Calculated properties

r²SCANh run on orthorhombic K2CuNbSe4 (space group Fddd) finished: computed least direct gap = 2.67 eV
r²SCAN+rVV10 run on tetragonal BiPaO4 (space group I4_1/amd) finished: magnetic moment = 0.00 μB per atom
r²SCAN fit to orders run on monoclinic Ba4Zn2Fe2O9 (space group C2), transition: Néel finished: Curie-Weiss temperature by the fit to orders = -1010 K, magnon bandwidth by the fit to orders = 92 meV, magnon speed by the fit to orders = 37.9 km/s
r2SCAN run on trigonal LuCuSe2 (space group P3m1) finished: magnetic moment = 0.00 μB per atom
HSE06 run on orthorhombic lithium manganese(III) oxide finished: volume = 9.2 Å³ per atom; vs experiment: volume = 9.17 Å³/atom (diffraction)
r²SCAN+rVV10 run on orthorhombic Mg2Fe2O5 (space group Cmcm) finished: formation energy = -2.24 eV per atom
r2SCAN run on Mn5Ge3N (space group P63/mcm) finished: largest atomic moment = 3.32 μB, magnetisation = 0.35 T, size of the spin polarisation at Fermi level = 2 %, lead of parallel spins over the best other order = -44.3 meV per magnetic atom
r2SCAN run on Na2MgC4 (space group P42/nnm) finished: formation energy = 0.17 eV per atom